| formula | space group | system | theory | remark | result | expt. |
|---|---|---|---|---|---|---|
| Ti7Pd11In2 | Imm2 | - | DFT-r2SCAN | the magnetic order is undecided | largest atomic moment 0.83 μB; magnetisation 0.06 T; size of the spin polarisation at Fermi level 3 %; lead of parallel spins over the best other order -2 meV per magnetic atom | - |
| monoclinic Pt5Si4 | P21/m | - | DFT-r2SCAN | - | magnetic moment 0.00 μB per atom | - |
| orthorhombic Ba2Cu3O5 | Cmmm | - | r²SCAN+U | - | density 6.04 g/cm³; energy above competing phases 31 meV/atom | - |
| monoclinic GaAl5O9 | Cc | - | DFT-r2SCAN | - | volume 8.7 Å³ per atom | - |
| Ca4As2O | I-42d | (001) surface | r²SCAN+rVV10 | - | surface energy 0.82 J/m² | - |
| cubic CaCl2 | Pa-3 | (110) slab | r²SCAN+rVV10 | - | surface energy 0.45 J/m² | - |
| trigonal Ti2Cd2B3 | P-3m1 | - | r²SCAN+rVV10 | - | bulk modulus 142 GPa | - |
| β-SrCN2 | R-3m | - | r²SCAN+rVV10 | - | density 3.12 g/cm³; energy above competing phases -391 meV/atom; cohesive energy 5.82 eV/atom | - |
| orthorhombic AgSbO3 | Pmma | (201) slab | DFT-r2SCAN | - | surface energy 1.08 J/m² | - |
| tetragonal PdPtAl2 | P4/mmm | - | r²SCAN+rVV10 | - | magnetic moment 0.00 μB per atom | - |
| orthorhombic AlTaO4 | Pbcn | - | DFT-HSE06 | - | volume 10.0 Å³ per atom | volume 10.06 Å³/atom (diffraction) |
| tetragonal Nd10SiO4(AsO4)9 | I-4 | - | DFT-r2SCAN | - | volume 12.7 Å³ per atom | - |
| monoclinic Tl10Sr9O14 | C2/m | - | DFT-r2SCAN | - | bulk modulus 33 GPa | - |
| orthorhombic K3TaO4 | Pmn21 | - | DFT-r2SCAN | - | volume 21.6 Å³ per atom | - |
| monoclinic Sc4Se3SCl4 | P2/c | - | r²SCAN+D4 | - | density 3.34 g/cm³; energy above competing phases 12 meV/atom | - |
| tetragonal CuHgZnAlTe4 | I-4 | (103) slab | r²SCAN+rVV10 | - | surface energy 0.50 J/m² | - |
| cubic LuNiAs | F-43m | - | DFT-r2SCAN | - | formation energy -1.00 eV per atom | - |
| orthorhombic ordered Sn0.875Ge0.125O2 | Immm | (100) slab | DFT-r2SCAN | - | ionization energy 7.75 eV | - |
| trigonal Pt3CuSn6 | P-3m1 | spin polarization neglected | DFT-r2SCAN | - | formation energy -0.24 eV per atom | - |
| L12 Mn3Ge | - | (100) slab | DFT-r2SCAN | - | surface energy 1.53 J/m² | - |
| tetragonal MgBeS2 | I-42d | (102) slab | DFT-r2SCAN | - | surface energy 0.63 J/m² | - |
| kesterite Ag2ZnSnS4 | - | - | DFT-HSE06 | - | calculated band gap 1.64 eV | - |
| cubic Mg6SnO8 | Fm-3m | - | DFT-r2SCAN | - | volume 10.4 Å³ per atom | - |
| tetragonal BiScO4 | P4/nbm | - | HSE06+D3 | - | magnetic moment 0.00 μB per atom | - |